Calculated properties

Task: estimate the PBE result for ordered CoSi0.5Ge0.5 in Pmc21 (uniaxial strain ε = +1.6% along [100]).
Answer: longest distance from Ge to its first shell of neighbours 2.689 Å and mean transverse strain -0.515 %

Task: estimate the LDA result for a sheet of GaS (+4.5% biaxial strain in its plane).
Answer: electron affinity 5.02 eV

Task: estimate the PBE result for HfZr2N3 in Immm (+2% (100) biaxial strain).
Answer: density of states within about 0.2 eV of the Fermi level 0.332 states/eV per atom

Q: What does PBEsol give for CsLiCrO4 in F-43m (remark: doubtful)?
A: The hole mass (harmonic mean over directions) is 2.722 m_e.

Q: What does WC give for BaCoSO in Cmcm?
A: The net moment is 0.75 μB/atom.

Task: estimate the SevenNet-l3i5+D3(BJ) (machine-learned potential) result for Bi2STe2 in R3m.
Answer: volume 30.1 Å³/atom
Measurements on Bi2STe2 (R-3m) find a volume of 32.29 Å³/atom (diffraction).

Q: What does GFN1-xTB (tight binding) give for ordered NbS0.25Se1.75 in P3m1 (-2% (0001) biaxial strain)?
A: The volume is 16.7 Å³/atom.

Q: What does PBE+SOC give for NaClF2 in R-3m?
A: The energy of formation is -1.63 eV/atom.

Q: What does PBEsol give for ordered In0.5Ga0.5N in Cm (uniaxial strain ε = +3% along [001])?
A: The mean electron mass is 0.06 m_e.

Task: estimate the mBJ result for Pb2HfTiO6 in P4/mmm (remark: doubtful).
Answer: mean electron mass 1.26 m_e

Q: What does SevenNet-0+D3(BJ) (machine-learned potential) give for MgCdSn2O6 in R3?
A: The elastic constant C44 is 46.08 GPa, the Poisson's ratio (Hill average) is 0.330, the longitudinal speed of sound in a polycrystal is 5.805 km/s, the transverse speed of sound in a polycrystal is 2.924 km/s and the elastic Debye temperature is 422.7 K.

Q: What does PBE give for CoPd in P-6m2 (on the lattice of CoAg)?
A: The net moment is 1.10 μB/atom.
In the lab, unstrained CoPd (alloy, Fm-3m) shows a saturation moment per atom of 1.165 μB (magnetic induction).

Q: What does PBEsol+U give for InFe3O6 in R3 (+2% (0001) biaxial strain)?
A: The net moment is 0.50 μB/atom.

Task: estimate the r2SCAN result for Ni2Tl3O4 in Fddd.
Answer: net moment 0.09 μB/atom

Task: estimate the PBEsol result for ordered Si0.5Sn0.5O2 in Cmmm.
Answer: theoretical band gap 2.07 eV

Q: What does GFN1-xTB (tight binding) give for HfNb3S8 in I-42m?
A: The lowest optical phonon at the zone centre (negative if imaginary) is 35.90 cm⁻¹.